{"formula": "VHfTaC3", "sg": "P-3m1, #164", "case": "+0.8% [0001] uniaxial strain", "xc": "PBE", "volume [Å³ per atom]": 11.0}
{"formula": "MoRuSe2Te2", "sg": "P2/m, #10", "xc": "MACE-MPA-0 (machine-learned potential)", "volume [Å³ per atom]": 21.7}
{"formula": "LiTaO3", "sg": "R3, #146", "case": "R3 ordered phase, 71% dissimilar pairs", "experiment": "LiTaO3 (R3c): volume 10.56 Å³/atom (diffraction)", "xc": "PBE", "volume [Å³ per atom]": 12.4}
{"formula": "fluorite-type PtAl2", "experiment": "volume 17.20 Å³/atom (diffraction)", "xc": "EAM (force field)", "volume [Å³ per atom]": 16.9}
{"formula": "half-Heusler VNiAs", "sg": "F-43m", "xc": "PBE", "volume [Å³ per atom]": 14.8}
{"formula": "AlVS4", "sg": "Cmmm, #65", "xc": "PBE", "volume [Å³ per atom]": 18.4}
{"formula": "ZrTiGe2Si2", "sg": "P2, #3", "case": "(001) biaxial strain, ε = -1%", "xc": "PBE", "volume [Å³ per atom]": 16.1}
{"formula": "GaAl5P3As3", "sg": "P3m1", "case": "at 1 GPa", "xc": "PBEsol", "volume [Å³ per atom]": 21.3}
{"formula": "PtPb4", "sg": "P4/nbm, #125", "case": "(100) biaxial strain, ε = -0.75%", "experiment": "unstrained PtPb4 (P4/nbm): volume 26.55 Å³/atom (diffraction)", "xc": "PBEsol", "volume [Å³ per atom]": 26.3}
{"formula": "MgZr2O5", "sg": "Cmcm, #63", "case": "(001) biaxial strain, ε = -1.5%", "xc": "rigid-ion Morse (force field)", "volume [Å³ per atom]": 13.5}
{"formula": "GeSiCSn", "sg": "Pmm2", "case": "at 1.5 GPa", "xc": "PET-OMAD-S (machine-learned potential)", "volume [Å³ per atom]": 17.8}
{"formula": "MoTiS2Se2", "sg": "P3m1, #156", "xc": "PBE+D3(BJ)", "volume [Å³ per atom]": 19.0}
{"formula": "CrMoN2", "sg": "P63/mmc", "case": "+3.6% biaxial strain in the (0001) plane", "xc": "r2SCAN", "volume [Å³ per atom]": 9.5}
{"formula": "τ-Ti2Co21B6", "xc": "PBE", "volume [Å³ per atom]": 9.9}
{"formula": "GaCu3", "sg": "Pm-3m, #221", "xc": "LDA", "volume [Å³ per atom]": 11.6}
{"formula": "Hf3TiN4", "sg": "R-3m, #166", "xc": "LDA", "volume [Å³ per atom]": 10.7}
{"formula": "Ge3Sb4", "sg": "P31c, #159", "xc": "PET-MAD-S 1.6 (machine-learned potential)", "volume [Å³ per atom]": 31.4}
{"formula": "MoSi2C3", "sg": "Imm2, #44", "xc": "PBE", "volume [Å³ per atom]": 11.4}
{"formula": "MgZn5O6", "sg": "Cm", "case": "+1.2% uniaxial strain along [001]", "xc": "MACE-MPA-0 (machine-learned potential)", "volume [Å³ per atom]": 12.4}
{"formula": "marcasite-type RuTe2", "experiment": "volume 22.66 Å³/atom (diffraction)", "xc": "LDA", "volume [Å³ per atom]": 22.4}
{"formula": "cubic InAs", "sg": "F-43m, #216", "case": "(111) biaxial strain, ε = +2.4%", "experiment": "unstrained InAs (F-43m): volume 27.79 Å³/atom (diffraction)", "xc": "PBEsol+D3(BJ)", "volume [Å³ per atom]": 28.8}
{"formula": "SnGe3", "sg": "P3m1, #156", "case": "(0001) biaxial strain, ε = +0.8%", "xc": "LDA", "volume [Å³ per atom]": 24.9}
{"formula": "Zn2SeTe", "sg": "P-4m2, #115", "xc": "PBEsol", "volume [Å³ per atom]": 25.1}
{"formula": "In2GaAlAs4", "sg": "R3m, #160", "case": "-1.5% [0001] uniaxial strain", "xc": "SevenNet-0 (machine-learned potential)", "volume [Å³ per atom]": 26.4}